{"compound": "N2SrZr", "space_group": "#166", "method": "HSE06", "a-axis lattice constant [Å]": 3.360, "lattice constant c [Å]": 17.70, "crystallographic density Dx [g/cc]": 5.955, "average nearest-neighbor distance [Å]": 2.359, "average distance from Sr to its 6 nearest neighbors [Å]": 2.627, "lab value": "a = 3.373, c = 17.676 Å (powder X-ray diffraction)"}
{"compound": "N4NbTiZr2", "space_group": "#156", "method": "r2SCAN", "a-axis lattice constant [Å]": 3.070, "lattice constant c [Å]": 10.84, "crystallographic density Dx [g/cc]": 7.115, "average nearest-neighbor distance [Å]": 2.212}
{"compound": "As2CsK2Rb3", "space_group": "#156", "system": "+1% uniaxial deformation along [0001]", "method": "r2SCAN", "a-axis lattice constant [Å]": 5.891, "lattice constant c [Å]": 11.16, "crystallographic density Dx [g/cc]": 3.056, "average nearest-neighbor distance [Å]": 3.539, "shortest center-to-vertex distance in the As coordination polyhedron [Å]": 3.401, "maximum distance from As to its first-shell neighbors [Å]": 3.891}
{"compound": "CaZn2GaAl", "space_group": "C2", "method": "r2SCAN", "a-axis lattice constant [Å]": 5.829, "cell parameter along the b axis [Å]": 11.10, "lattice constant c [Å]": 4.104, "crystallographic density Dx [g/cc]": 4.710, "average nearest-neighbor distance [Å]": 2.644, "average distance from Zn to its 5 nearest neighbors [Å]": 2.594}
{"compound": "ordered YGa1.5Al1.5", "space_group": "#47", "method": "r2SCAN", "a-axis lattice constant [Å]": 4.248, "cell parameter along the b axis [Å]": 4.274, "lattice constant c [Å]": 8.391, "crystallographic density Dx [g/cc]": 5.100, "average nearest-neighbor distance [Å]": 2.970}
{"compound": "Ca2O4Sn", "space_group": "#55", "system": "pressurized to 12 GPa", "method": "r2SCAN", "a-axis lattice constant [Å]": 5.622, "cell parameter along the b axis [Å]": 9.385, "lattice constant c [Å]": 3.198, "crystallographic density Dx [g/cc]": 5.174, "average nearest-neighbor distance [Å]": 2.111, "shortest center-to-vertex distance in the Ca coordination polyhedron [Å]": 2.283, "lab value": "Ca2O4Sn (Pbam): a = 5.754, b = 9.702, c = 3.266 Å (diffraction, on the paper's own axes)"}
{"compound": "Cu6GaZn", "space_group": "#187", "method": "r2SCAN", "a-axis lattice constant [Å]": 5.136, "lattice constant c [Å]": 4.202, "crystallographic density Dx [g/cc]": 8.934, "average nearest-neighbor distance [Å]": 2.553}
{"compound": "As2HfMg", "space_group": "#166", "method": "r2SCAN", "a-axis lattice constant [Å]": 3.847, "lattice constant c [Å]": 19.22, "crystallographic density Dx [g/cc]": 7.132, "average nearest-neighbor distance [Å]": 2.728}